DFT results

Calculations on Au5Cu6Zn (Immm, orthorhombic) with PET-OMAD-S (machine-learned potential) yield a lowest optical phonon at the zone centre (negative if imaginary) of 61.44 cm⁻¹.
With r2SCAN, we obtain for V5W3 (Cmmm, orthorhombic) an elastic Debye temperature of 338.2 K.
Calculations on GaAlP2(11-20) (R-3m, rhombohedral) (5.8 Å film) with HISS+SOC yield an ionization potential of 5.56 eV.
With HSE06, we obtain for MgMnSi(1 0 0) (P4/nmm, tetragonal) (7.6 Å film) a density of states within about 0.2 eV of the Fermi level of 0.347 states/eV per atom and a spin polarisation near the Fermi level of -14.91 %.
Calculations on Ag4Au5Cu (P2/m, monoclinic) with r2SCAN+SOC (remark: doubtful: it includes the strain energy of another functional's geometry) yield a formation energy of -0.06 eV/atom.
With r2SCAN, we obtain for the (001) surface of Hf4TaN4 (I4/m) (9.1 Å film) a surface energy of 1.77 J/m2.
Calculations on NaBaIrH6 (F-43m, cubic) with PBE0 yield a calculated widest gap near the Fermi level of 5.240 eV and a calculated gap between filled and empty levels of 5.240 eV.
Calculations on Sr-site Bi in SrCa3O4 (Pm-3m, cubic) (1 in 4) with LDA (remark: doubtful: the moment doesn't fit the electron count, so bands are partly filled on this k-mesh) yield a net spin moment of the cell of 0.778 μB and a largest spin moment on one atom of 0.020 μB.
Calculations on the (0001) surface of Pt2Te (P63/mmc) (17.4 Å film) with HSE06 (remark: doubtful) yield a work function of 4.95 eV.
With PBEsol, we obtain for Al-site In in AuCu3-type UAl3 (1 in 24) (remark: not the ground state) a density of states within about 0.4 eV of the Fermi level of 1.587 states/eV per atom, a spin polarisation near the Fermi level of 46.78 %, a net spin moment of the cell of 17.8 μB and a largest spin moment on one atom of 1.763 μB.
With SOGGA11, we obtain for Al2SnBr6 (R3, rhombohedral) an electron effective mass of 2.96 m_e.
Calculations on AlIn3S4 (Pm, monoclinic) with r2SCAN (remark: doubtful: it relaxed to a cell whose proportions differ from the given one's by over 8%) yield a volume of 24.4 Å³/atom.
With PBEsol, we obtain for UPdSn(10-10) (P63/mmc, hexagonal) (12.8 Å film) a work function of 4.70 eV.
With PBEsol, we obtain for TiPdSi(0 0 1) (Pnma, orthorhombic) (14.7 Å film) a surface energy of 2.51 J/m2.
Calculations on neutral antisite B on the Ga sublattice (site 1 of 3) in Ga3Al2BAs6 (P3m1, trigonal) (48-atom cell, from the pure elements) with PBEsol yield a formation energy of 1.40 eV.
With revTPSS, we obtain for Al5P2As2Sb(11-20) (R3m, rhombohedral) (8.0 Å film) an electron affinity of 4.28 eV.
With PBEsol, we obtain for TmNiSb (F-43m, cubic) a volume of 20.4 Å³/atom. Experimentally, it has a volume of 20.26 Å³/atom (diffraction).
Calculations on TaPt4Se7Te3 (P3m1) with PBEsol yield a density of states within about 0.4 eV of the Fermi level of 0.359 states/eV per atom.
With SevenNet-0 (machine-learned potential), we obtain for FePt2Zn (P4/mmm, tetragonal) a lowest optical phonon at the zone centre (negative if imaginary) of 54.80 cm⁻¹.
With r2SCAN+rVV10, we obtain for a sheet of WTe2 an electron affinity of 3.80 eV.
Calculations on BiSbSe2Te (P21/m, monoclinic) with rVV10 yield a shear modulus (Hill average) of 20.43 GPa, a Young's modulus (Hill average) of 51.38 GPa and a Poisson's ratio (Hill average) of 0.257.
With r2SCAN+D3(BJ)-ATM, we obtain for TaSn2Pt2Se10 (P-3m1) a density of states within about 0.4 eV of the Fermi level of 0.193 states/eV per atom.
With PBEsol, we obtain for Ba2SrIn2As4 (C2/m) a lattice constant a of 16.48 Å, a lattice constant b of 4.340 Å, a lattice constant c of 7.739 Å, a density of 5.647 g/cm³, a mean distance to the nearest neighbour of 2.843 Å and a β of the conventional cell of 108.7 °.
Calculations on Mn3FeSe4F4 (P3m1) with HSE06 yield a magnetic moment of 1.42 μB/atom.